First-principles data

Compound & Symmetry & Case & Functional & Remark & Result & experimental value \\
\hline
C$_6$H$_{18}$BGaO & P2$_1$/c & - & revPBE0 & - & calculated E$_{gap}$ 7.8 eV & - \\
K$_2$PbAs$_2$ & Ibam & - & mTASK & - & calculated E$_{gap}$ 1.4 eV & - \\
carbon dioxide & Pbcn & at 2 GPa & r²SCAN+D3(BJ)-ATM+SOC & - & average volume per atom 12 Å³/atom & CO2 (Pa-3) at ambient pressure: volume = 14.82 Å³/atom (150 K, diffraction) \\
Y$_2$NiGe$_3$ & P6/mmm & +1.5% biaxial strain in the (11-20) plane & PET-OMat-S (machine-learned potential) & - & average volume per atom 20 Å³/atom & - \\
Tl2LiMnH6 & P-3m1 & - & LDA & - & formation energy 0.0 eV/atom & - \\
Pd$_2$Al & P6$_3$/mmc & - & RPA@PBEsol & doubtful: it includes the strain energy of another functional's geometry & formation energy -0.8 eV/atom & - \\
ordered Hf$_{0.5}$Zr$_{0.5}$Cr$_2$ & P$\bar{3}$m1 & - & MACE-MPA-0 (machine-learned potential) & - & minimum optical phonon frequency ω$_{min}$ at the Γ point (imaginary modes negative) 82.21 cm-1 & - \\
Heusler InAg$_2$Pr & - & - & r2SCAN & not the ground state; doubtful: the run may have ended in a false, metastable or unconverged electronic or spin state & magnetization M 0.6 μ_B/atom & - \\
ordered NpOI$_{0.25}$Br$_{0.75}$ & I4mm & - & rev-vdW-DF2 & - & formation energy -2.4 eV/atom & - \\
SrCu$_2$GeS$_4$ & P3$_2$21 & +3% uniaxial strain along [11-20] & PBEsol & - & average volume per atom 20 Å³/atom & unstrained SrCu2GeS4 (P32): volume = 20.81 Å³/atom (diffraction) \\
Sr2ScRuO6 & C2/m & - & r2SCAN & - & magnetization M 0.3 μ_B/atom & - \\
FeCo$_3$Ni$_3$ & Cm & - & HSE06 & doubtful: it includes the strain energy of another functional's geometry & formation energy -0.1 eV/atom & - \\
TiTa$_4$Cr$_5$ & P4/mmm & - & r2SCAN & - & mass density 11.82 g/cm3; mean nearest-neighbour distance 2.658 Å; a-axis lattice constant 3.076 Å; unit cell dimension c 15.32 Å; average of the 8 shortest interatomic distances from the Cr site 2.660 Å & - \\
NaLiTiTeO6 & R3 & - & mBJ & doubtful & m$_e$* 1.93 m₀ & - \\
Ca$_4$TeSF$_4$ & Cmmm & -1.2% uniaxial strain along [010] & GLLB-SC & - & calculated direct band gap 4.898 eV & - \\
TiNi3 & I4/mmm & - & PET-OMat-S (machine-learned potential) & - & elastic Debye temperature θ$_D$ 466.6 K & - \\
Ge$_2$MnSe$_4$ & C2/m & spins 120° spiral & PBEsol & - & maximum local spin moment 3.191 μ_B & - \\
WCu$_3$ & Pmmn & on the lattice of WNi3 & EAM (force field) & doubtful: it relaxed to a cell whose proportions differ from the given one's by over 8% & incompressibility 209 GPa & - \\
La2ScAlO6 & I4/m & - & HSE06 & - & calculated E$_{gap}$ 4.9 eV & - \\
C$_2$H$_5$AsO$_2$ & P1 & at 4 GPa & LDA & - & average volume per atom 8 Å³/atom & - \\
Ir$_2$Ni & Cmcm & - & MACE-MPA-0 (machine-learned potential) & - & average volume per atom 13 Å³/atom & - \\
InGaSSe & R3m & +1.6% biaxial strain in the (0001) plane, other dimensions held & r²SCAN0 & - & calculated direct band gap 2.166 eV & - \\
ordered Hf$_{2.5}$Zr$_{0.5}$CP & Amm2 & - & AM05 & - & N(E) within ~0.2 eV of E$_F$ 0.351 states/eV per atom & - \\
Co2PdSe4 & P1 & P1 order & r2SCAN & - & mass density 7.325 g/cm3; mean nearest-neighbour distance 2.386 Å; a-axis lattice constant 6.465 Å; lattice parameter b 6.630 Å; unit cell dimension c 7.179 Å & - \\